Simulation summary

We ran DFT-HSE06 on Al1 Hf1 In3 V2 (Fmm2, no. 42) and found that its density of states within about 0.4 eV of the Fermi level is 0.390 states/eV per atom, its shear modulus (Hill average) is 56.69 GPa, its Young's modulus (Hill average) is 147.1 GPa, its highest zone-centre vibration of the computed cell is 334.9 cm⁻¹, its energy of mixing from HfV2In4 and HfV2Al4 in the I4/mmm structure is 21.27 meV/atom and its Poisson's ratio (Hill average) is 0.297.
We ran HSE03 on Au1 In1 Ni1 Pd1 (Pmmm, no. 47) (-1% (001) biaxial strain) and found that its density of states within about 0.2 eV of the Fermi level is 0.193 states/eV per atom, its energy relative to the unstrained cell is 1.904 meV/atom and its mean in-plane stress, positive in tension is -2.105 GPa.
When Cs3LiMoWO8 (P3m1) is calculated with DFT-r2SCAN, the formation energy is -2.3 eV per atom.
We ran DFT-r2SCAN on ZnIn2S2Se2 (P1) (at 8 GPa) and found that its lowest optical phonon at the zone centre (negative if imaginary) is 70.93 cm⁻¹.
When In2 Se4 Zn1 (P-42m, no. 111) (+1% (001) biaxial strain) is calculated with PET-OMat-S (machine-learned potential), the volume is 29 Å³ per atom. As measured, unstrained In2 Se4 Zn1 (I-4) has a volume of 26.60 Å³/atom (diffraction).
When Hf1 Ir3 (Pm-3m, no. 221) (pressurized to 2 GPa) is calculated with rSCAN, the volume is 15 Å³ per atom. As measured, Hf1 Ir3 (Pm-3m) at ambient pressure has a volume of 15.13 Å³/atom (diffraction).
When ordered Ba0.5Ca1.5Zn (P4mm, no. 99) is calculated with DFT-r2SCAN, the bulk modulus is 22 GPa.
When Ge2 La1 Ni2 Ti1 (P-3m1, no. 164) is calculated with DFT-PBEsol, the resistivity times mean free path, ρλ (in the basal plane) is 17.70 10⁻¹⁶ Ω m², the resistivity times mean free path, ρλ (along c) is 14.75 10⁻¹⁶ Ω m², the Poisson's ratio (Hill average) is 0.279, the longitudinal speed of sound in a polycrystal is 5.338 km/s, the transverse speed of sound in a polycrystal is 2.957 km/s and the elastic Debye temperature is 382.3 K.